Simulation summary

Q: What does r2SCAN give for Mo6C5 (space group C2/m)?
A: The mean atomic volume is 11 Å³ per atom.

Q: What does PBE+U give for Ca2CrO3F (space group P4/nmm)?
A: The mean atomic volume is 13 Å³ per atom.

Q: What does PET-OMAD-S+D3(BJ) (machine-learned potential) give for cesium telluride (Cs2Te) (space group P63/mmc)?
A: The mean atomic volume is 42 Å³ per atom.

Task: estimate the PBEsol result for In7P5As2 (space group C2) (C2 chemical order, 48% hetero-pairs).
Answer: mean atomic volume 26 Å³ per atom

Q: What does SevenNet-l3i5+D3(BJ) (machine-learned potential) give for gadolinium oxybromide (GdOBr) (space group P4/nmm) (-3% biaxial strain parallel to (001))?
A: The mean atomic volume is 20 Å³ per atom.

Q: What does PBE give for body-centered cubic tungsten?
A: The mean atomic volume is 16 Å³ per atom.
When it is measured, the volume is 15.85 Å³/atom (diffraction).

Q: What does SCAN give for ordered In0.5Al0.5N (space group R3m) (under 8 GPa)?
A: The mean atomic volume is 12 Å³ per atom.

Q: What does PBE give for InAlB2N4 (space group Pm) (+3% biaxial strain in the (010) plane)?
A: The mean atomic volume is 11 Å³ per atom.

Task: estimate the LDA result for delta′-NbN (space group P63/mmc).
Answer: mean atomic volume 10 Å³ per atom
In experiments on it, the volume is 10.55 Å³/atom (diffraction).

Q: What does PBEsol give for Ni3Fe (space group I4/mmm) (+1.2% biaxial strain parallel to (001))?
A: The mean atomic volume is 11 Å³ per atom.
Experimentally, unstrained Ni3Fe (Pm-3m) has a volume of 11.14 Å³/atom (diffraction).

Q: What does r2SCAN give for InGa5P3As3 (space group Cm) (-1.5% biaxial strain parallel to (001))?
A: The mean atomic volume is 22 Å³ per atom.

Task: estimate the PET-OMat-S (machine-learned potential) result for LaBiAl2O6 (space group R3).
Answer: mean atomic volume 11 Å³ per atom